## orthorhombic BiIO4 (space group Pca2_1)
BEEF-vdW results
energy of formation: -0.76 eV/atom

## Pb3Bi2S6 (space group Cmcm)
vdW-DF3-opt2 results
energy of formation: -0.51 eV/atom

## B2 ScPt (space group Pm-3m)
PET-MAD (a learned potential that was trained on r²SCAN), at its own relaxed structure and not DFT's results
energy of formation: -1.32 eV/atom
experimental value: formation enthalpy -209.6 kJ/mol

## half-Heusler HfNiSn
PET-OMATPES (a learned potential that was trained on r²SCAN), at its own relaxed structure and not DFT's results
energy of formation: -0.68 eV/atom